Computed values

According to r2SCAN+rVV10//rev-vdW-DF2, NbCl₅* + H* → NbCl₄* + HCl* on Si-terminated NbSi₂(101̄2) (remark: this method puts whole depositions too far uphill) has a reaction energy (each species adsorbed separately) of 1.12 eV.

According to r2SCAN-D4//ωB97X-D3(BJ), the gas-phase ion-pair formation e⁻ + AlH(NMe3) → AlH⁻ + NMe3⁺ + e⁻ (remark: not checked against measurements) has a thermochemical threshold energy at 0 K of 7.83 eV.

According to ωB97M-V/SMD//B3LYP-D4, the aqueous reaction Si(NH2)3(NHSi(OH)3) + H2O → Si(OH)(NH2)3 + Si(OH)3(NH2) (undissociated molecules at 1 mol/L in pure water, no explicit solvent) (remark: checked against only a few measurements) has a Gibbs energy of reaction at 25 °C of -39.5 kJ/mol and an electronic energy of reaction of -14.7 kJ/mol.

At the HISS level, Ir substituting for Si (Ir_Si) in β-trisilicon tetranitride (total spin moment of 1 μB in the -4 charge state and 0 μB in the -5 charge state) (remark: an unsure charge correction; this method missed its lab check) shows a transition level above valence band (-4/-5) of 6.16 eV and a transition level below conduction band (-4/-5) of 0.47 eV.

At the scalar-relativistic Hartree-Fock level, the Nb–Ir pair (neutral atoms, isolated) (lowest state found, referenced to the free atoms) (remark: not checked against measurements; lacks spin-orbit coupling, which matters here) shows an interaction energy (1.8 Å apart) of 3.646 eV and an interaction energy (2 Å apart) of 1.175 eV.

At the r2SCAN+rVV10 level, the reaction [S]* + Mo(MeCp)(CO)2(NO) → [S]Mo(MeCp)(CO)(NO)* + CO (Mo(MeCp)(CO)2(NO) = dicarbonyl(methylcyclopentadienyl)(nitrosyl)molybdenum) at a full inhibitor layer of butanethiol (bound by BuSH → C4H9* + S* + ½ H2; 2.7 per nm²) on W (110), bare (1.48 nm² of surface per supercell) shows a Bader charge of the reacting S atom at the transition state of -0.95 e, a Bader charge of the reacting Mo atom at the transition state of 1.52 e and a Bader charge of the reacting C atom at the transition state of 1.03 e.

At the scalar-relativistic LDA level, an isolated pair of neutral F and V atoms (lowest electronic state found, relative to the separate atoms) (remark: not checked against measurements) shows an interaction energy (0.4 Å apart) of 891.2 eV, an interaction energy (0.45 Å apart) of 644.0 eV, an interaction energy (0.5 Å apart) of 461.9 eV, an interaction energy (0.6 Å apart) of 240.4 eV, an interaction energy (0.7 Å apart) of 130.8 eV and an interaction energy (0.8 Å apart) of 74.62 eV.

According to a collision-limit estimate on r2SCAN-D4//PBE0-D3(BJ) with Lindemann falloff, the gas-phase reaction AlHF2 → AlF2 + H (remark: not checked against measurements) has a log10 of an upper bound on the rate constant in s⁻¹ (300 °C, in 100 Pa of N2) of -18.6.

According to LC-ωPBE-D3(BJ)/SMD//B3LYP-D4, the aqueous cleavage of the Ge-Si bond of GeH(SiH3)(OH)-SiH3 (a cluster model of SiGe) by OH⁻ (3 further explicit waters, etchant at 1 mol/L, associative path) (remark: this method missed its lab check; ωB97M-V's barriers for Ge and SiGe are far above those from measured etch rates) has a Gibbs energy barrier at 25 °C (largest rise from the reactants or any minimum reached first) of 96.6 kJ/mol and a log10 of the Eyring rate per bond in s⁻¹ (25 °C, 1 mol/L of etchant) of -4.1.

At the PBE0-D3(BJ)//ωB97X-D3(BJ) level, the ionizing collision of an electron with a free ZrH₂Cl molecule producing ZrH₂ + Cl⁺ + 2e (remark: not checked against measurements; a structure keeps a stray imaginary mode) shows a thermochemical threshold energy at 0 K of 18.22 eV.

At the r2SCAN with semicore states level, an O atom (bonded to 1 In, 2 Ga and 1 Zn at 1.87 to 2.51 Å) in a-InGaZnO₄ cooled at a rate of 3 × 10¹² K/s (non-defective cell, melt-quench realization 3) (remark: such values missed their lab check; a learned potential made the glass) shows a quadrupole coupling C_Q of ¹⁷O of 3.89 MHz.

According to r2SCAN+rVV10, NO adsorbed on the bare (111) facet of Cu (non-dissociative adsorption, θ = 1.14 nm⁻²) (remark: this method missed its lab check) has an adsorption energy (negative if bound) of -1.29 eV.

At the r2SCAN meta-GGA level, hexagonal SrAlGe (space group P6̄m2, #187) (remark: the lattice has imaginary phonons at 295 K in one or more functionals) shows a lattice constant a of 4.298 Å and a lattice constant c of 4.776 Å. Measurements on it find a = 4.294, c = 4.72 Å (single crystal, 160 K, single-crystal X-ray diffraction).

According to r2SCAN ΔSCF on r2SCAN+rVV10 geometries, an F atom (bonded to Zr; one of 4 alike) of intact adsorbed ZrF4 on (101)-oriented α-cristobalite SiO₂ with a single-silanol surface concentration of 4.9 × 10¹⁴ cm⁻² (at a coverage of 0.61/nm²) (remark: not checked against measurements) has a core-level F 1s binding-energy shift (relative to F bonded to Zr in gaseous ZrF4) of -1.49 eV, an initial-state part of the F 1s shift (relative to F bonded to Zr in gaseous ZrF4) of -0.73 eV and a final-state (screening) part of the F 1s shift (relative to F bonded to Zr in gaseous ZrF4) of -0.76 eV.

At the PBE0-D3(BJ)//ωB97X-D3(BJ) level, the bimolecular oxidative-addition reaction between Mo(C₆H₆)(CO)₂(g) and SiH₄(g) producing MoH(C₆H₆)(SiH₃)(CO)₂(g) (remark: the same calculation in ωB97M-V missed its lab check on transition metals' reaction enthalpies; the bond is only partly broken in the product) shows a reaction enthalpy at 298 K of -137.9 kJ/mol.

According to HSE06 + Boltzmann transport with a constant mean free path, ZrAl3-type Pd₃Tl (r2SCAN-optimized geometry) (remark: the same calculation in r2SCAN missed its lab check) has an ordinary weak-field Hall coefficient at 295 K (negative if electron-like) (field along a) of 17.5 ×10⁻¹⁰ m³/C, an ordinary weak-field Hall coefficient at 295 K (negative if electron-like) (field along c) of 4.51 ×10⁻¹⁰ m³/C and an ordinary weak-field Hall coefficient at 295 K (negative if electron-like) (averaged over directions) of 13.2 ×10⁻¹⁰ m³/C.

At the LC-ωPBE-D3(BJ)/SMD//B3LYP-D4 level, the breaking of the W-O bond in a cluster model of WO₃, WO₂(OH)-OWO₂OH, on reaction with HCl in the aqueous phase (3 extra explicit H2O, [preassociated etchant] = 1 M, via initial coordination of the entering group to the metal) (remark: this method missed its lab check; no saddle was found, so a constrained structure stands in for it; in ωB97M-V/SMD it lies below a neighboring minimum, so is no barrier from that side; includes the metal's uptake of water; the metal may hold too few waters; forms with a further bridge, which can be much lower, were left out) shows a Gibbs energy of the third transition state relative to the separated reactants (W-O breaks, 25 °C) of 5.9 kJ/mol.

According to RPBE//rev-vdW-DF2, the reaction Rh(C2H4)2Cp(g) + 5/4 (CH3)3CNH2(g) → Rh(s) + 51/8 C2H4(g) + 5/4 HCN(g) (remark: this method missed its lab check, putting depositions too far uphill) has an electronic reaction energy of 3.95 eV, a reaction free energy with each gas at 1 bar (200 °C) of -0.73 eV, a reaction free energy with each gas at 1 bar (300 °C) of -1.60 eV and a reaction free energy with each gas at 1 bar (400 °C) of -2.46 eV.

According to LAK on r2SCAN geometries, an O atom (bonded to 2 In and 1 Ga; 2.89 Å from the defect) at interstitial H (charge -1; as a hydroxyl; nearest metals In at 2.4 Å, In at 2.5 Å, In at 2.6 Å, Ga at 2.9 Å and In at 2.9 Å) in amorphous In-Ga mixed oxide with a molar In-to-Ga ratio of 3:1 (remark: such values missed their lab check; a learned potential made the glass; it may ionize in a larger cell; metals trap two of the electrons, and in HSE06 such forms are almost never as stable as charge +1) has a quadrupole coupling C_Q of ¹⁷O of 4.97 MHz.

According to transition-state theory on r2SCAN+rVV10, the reaction Ru(C6H6)(chd) → C12H13Ru* + H* (by C-H scission; Ru(C6H6)(chd) = (benzene)(1,3-cyclohexadiene)ruthenium) on Ru (0001), bare (in-plane cell area 1.01 nm², pressure of the gas 10 Pa) (remark: this method missed its lab check on sticking probabilities; crowded by its periodic images) has a log10 of the reverse rate constant in s⁻¹ (250 °C) of 8.4 and a log10 of the reaction probability per collision (250 °C) of 0.0.

At the harmonic transition-state theory on optB88-vdW//rev-vdW-DF2 level, the reaction AlH2(Me-amd)* → AlH(Me-amd)* + H* on Al-terminated θ-CuAl2(001) (Me-amd: N,N'-dimethylacetamidinate) (remark: the same calculation in rev-vdW-DF2 missed its lab check on barriers) shows a log10 of the forward rate constant in s⁻¹ (200 °C) of 6.9, a log10 of the forward rate constant in s⁻¹ (300 °C) of 8.1, a log10 of the forward rate constant in s⁻¹ (400 °C) of 9.0, a log10 of the backward rate constant in s⁻¹ (300 °C, per site at unit coverages) of 9.2 and a log10 of the reaction probability per collision from the gas (300 °C) of 0.0.

At the transition-state theory on r2SCAN+rVV10 level, the reaction B-N + H2O → B-OH + H-N of one molecule with one B-N bond in H-containing amorphous SiBCN (8 at.% H, simulated as Si₂₈B₂₄N₅₄C₈H₁₀) (representative site, bond length 1.49 Å, first shell of attacked B: 2 N + 1 C, first shell of leaving N: 1 B + 2 Si at 104° and 129° to the bond) (remark: not checked against measurements; the glass is a bond-switching model; this glass's gap and easiest reactions may be those of defects; may be several orders of magnitude too high; no tunnelling or back reaction) shows a log10 of the rate constant in s⁻¹ (once the molecule is beside the bond, 25 °C) of -15.2 and a log10 of the rate per bond in s⁻¹ (in equilibrium with the gas at 1 bar, 25 °C) of -15.2.

At the r2SCAN+rVV10 on rev-vdW-DF2 geometries level, an ordered monolayer of the thiol C6H5F9S (R-SH → RS* + ½ H2, R = 1H,1H,2H,2H-perfluorohexyl) on bare (111)-oriented silver surface (coverage 2.78 molecules nm⁻², 1 per surface cell) (remark: this kind of calculation missed its lab check; without the metal adatoms that real thiolates bind; such changes were mostly too negative) shows a change in work function on coating of 0.41 eV.

At the HSE06 hybrid DFT level, an O vacancy near the interface of monoclinic ZrO₂(001) on amorphous SiO₂ (5.9 Å into monoclinic ZrO₂ from interface 1, site bonded to 3 Zr) (remark: one site in one model; one charge is only metastable; this method missed its lab check) shows a transition level above valence band of monoclinic ZrO2 (-1/-2) of 5.26 eV, a transition level below conduction band of monoclinic ZrO2 (-1/-2) of -0.06 eV, a transition level above valence band of amorphous SiO2 (-1/-2) of 5.82 eV and a transition level below conduction band of amorphous SiO2 (-1/-2) of 1.65 eV.